Simulation summary

At the PBEsol level, MgZnCdHgTe4 (space group I-4) shows a volume of 32.4 Å³/atom.
According to PBEsol, Fe5NiAl6 (space group Cmmm) has a volume of 11.5 Å³/atom.
At the r2SCAN level, Li8Rh4AlGa3 (space group P-43m) shows a volume of 13.1 Å³/atom.
According to PBEsol, NiRhTa₃V₃ (space group R3, no. 146) has a volume of 14.6 Å³/atom.
According to r2SCAN, BaCuMnSe3 (space group Cmcm) has a volume of 23.4 Å³/atom.
At the r2SCAN level, MoO₆V₂ (space group P4₂/mnm, no. 136) shows a volume of 10.0 Å³/atom.
At the HSE06+D3 level, Ga₂In₄Se₃Te₃ (space group Cm, no. 8) shows a volume of 31.2 Å³/atom.
According to PBEsol, Ag₁₂BiSbSn₂ (space group I4/mmm, no. 139) has a volume of 18.6 Å³/atom.
At the PBEsol level, double perovskite Ba₂MoO₆Y shows a volume of 14.5 Å³/atom.
According to PBEsol, Hf₄S₃Zr₂ (space group P1̄, no. 2) has a volume of 19.1 Å³/atom.
According to PBEsol, Br₅CsRb₄ (space group Immm, no. 71) has a volume of 41.4 Å³/atom.
At the r2SCAN level, C₅OZr₆ (space group C2/m, no. 12) shows a volume of 12.9 Å³/atom.
At the MACE-MPA-0+D3(BJ) (machine-learned potential) level, BrCl₃Cs₂Mg (space group Immm, no. 71) shows a volume of 33.0 Å³/atom.
At the r2SCAN level, AuCu₂Y₄Zn (space group R3̄m, no. 166) shows a volume of 21.9 Å³/atom.
According to SevenNet-l3i5 (machine-learned potential), Au₅Cu₄Ga₂ (space group C2/m, no. 12) has a volume of 15.4 Å³/atom.
At the PBEsol level, MgBeSe2 (space group I-42d) shows a volume of 21.1 Å³/atom.
At the AM05 level, RbLiSnBr3Cl3 (space group P1) shows a volume of 33.8 Å³/atom.
At the HSE06 level, Mg2Cd3S5 (space group I-4m2) shows a volume of 24.3 Å³/atom.
According to r2SCAN, AlGaIn₃Pt (space group I2₁2₁2₁, no. 24) has a volume of 21.7 Å³/atom.
At the BEEF-vdW level, Ir₂VW (space group Imma, no. 74) shows a volume of 14.7 Å³/atom.
At the PBEsol level, Sr2AlGaP4O16 (space group C2/m) shows a volume of 12.5 Å³/atom.
At the r2SCAN level, La2Ta4Si3GeC2 (space group I4mm) shows a volume of 17.7 Å³/atom.
Experiment gives NiSi (Pnma) a volume of 12.15 Å³/atom (diffraction). At the PBEsol level, NiSi (space group C2/m) shows a volume of 11.8 Å³/atom.
According to LDA, As₃GaIn₃Sb (space group Pm, no. 6) has a volume of 27.0 Å³/atom.